First-principles data

According to HSE06 hybrid DFT, ZnInGaO4 (R3m) has a calculated direct band gap of 3.01 eV. As measured, ZnInGaO4 (R-3m) has a band gap of 3.5 eV (single crystal).
At the HSE06 hybrid DFT level, (CH6N3)(C3H2O5N5)·H2O (P-1) shows a calculated direct band gap of 2.91 eV.
According to HSE06 hybrid DFT, MgVP4O12 (C2/c) has a calculated direct band gap of 3.92 eV, a density ρ of 2.95 g/cm^3 and a ΔE vs. competing phases of 9 meV per atom.
At the HSE06 hybrid DFT level, Ti2VO5 (C2/c) shows a calculated direct band gap of 1.39 eV, a density ρ of 4.44 g/cm^3 and a ΔE vs. competing phases of 18 meV per atom.
At the HSE06 hybrid DFT level, Cs3SbS3 (P2_13) shows a calculated direct band gap of 3.60 eV.
At the HSE06 hybrid DFT level, FeB2 (Pnma) shows a calculated direct band gap of 1.40 eV.
According to r2SCAN+U+rVV10, cupromolybdite (Cu3Mo2O9) has a calculated direct band gap of 2.13 eV.
At the HSE06 hybrid DFT level, Li5PS4Cl2 (Amm2) shows a calculated direct band gap of 3.94 eV.
According to HSE06 hybrid DFT, Cu4TiS4 (I-42m) has a calculated direct band gap of 2.74 eV.
According to HSE06 hybrid DFT, MgSnN2 (Pmc2_1) has a calculated direct band gap of 2.13 eV. In the lab, MgSnN2 (alloy, Fm-3m) shows a band gap of 2.3 eV.
According to HSE06 hybrid DFT, orthorhombic SiP has a calculated direct band gap of 1.99 eV. Measurements on it find a band gap of 1.71 eV.
According to HSE06 hybrid DFT, t-Na3PS4 has a calculated direct band gap of 3.32 eV. Experimentally, it has a band gap of 4.05 eV (powder, UV-vis diffuse reflectance).
At the r2SCAN+U level, SrMnP2O7 (P21/c) shows a calculated direct band gap of 4.39 eV.
According to r2SCAN+U, LiFe2Rh3O8 (R3m) has a calculated direct band gap of 1.27 eV.
According to r2SCAN meta-GGA, AgCr5S8 (Cm) has a calculated direct band gap of 0.87 eV.
According to HSE06 hybrid DFT, SiP4Se8 (F-43m) has a calculated direct band gap of 1.56 eV.
At the HSE06 hybrid DFT level, pyroxene-type BiGaO3 shows a calculated direct band gap of 3.17 eV.
According to HSE06 hybrid DFT, Li4AgF5 (R-3m) has a calculated direct band gap of 4.42 eV.
At the HSE06 hybrid DFT level, Bi4O7 (P-1) shows a calculated direct band gap of 2.29 eV. Measurements on it find a band gap of 1.89 eV (optical gap quoted from earlier work).
According to r2SCAN+rVV10, Zn3SeS2 (Cc) has a calculated direct band gap of 2.36 eV.
At the HSE06 hybrid DFT level, wurtzite-derived Zn2PN3 shows a calculated direct band gap of 5.02 eV.
According to HSE06 hybrid DFT, Ba2CaTeO6 (Fm-3m) has a calculated direct band gap of 5.22 eV.
According to HSE06 hybrid DFT, NaCaCl3 (R-3) has a calculated direct band gap of 6.98 eV.
At the HSE06 hybrid DFT level, MgGaAlTe4 (I-4) shows a calculated direct band gap of 2.55 eV.
According to HSE06 hybrid DFT, Li4SrP2 (R-3m) has a calculated direct band gap of 2.47 eV.
At the HSE06 hybrid DFT level, PtVO4 (I4_1md) shows a calculated direct band gap of 2.36 eV.
At the HSE06 hybrid DFT level, Ca2PH (R-3m) shows a calculated direct band gap of 2.10 eV.
At the HSE06 hybrid DFT level, B20 RuGe (P213) shows a calculated direct band gap of 0.70 eV, a density ρ of 10.26 g/cm^3 and a ΔE vs. competing phases of -46 meV per atom. Measurements on it find a band gap of 0.15 eV (B20 cubic, ceramic, electrical resistivity).
According to HSE06 hybrid DFT, Ra6Sr7H26 (C2/m) has a calculated direct band gap of 2.94 eV.
According to HSE06 hybrid DFT, SiPN3 (P2_1) has a calculated direct band gap of 5.88 eV.
According to HSE06 hybrid DFT, AgMgGaSe3 (Cm) has a calculated direct band gap of 1.32 eV.
According to r2SCAN meta-GGA, Ga4Al2O9 (P-1) has a calculated direct band gap of 3.69 eV.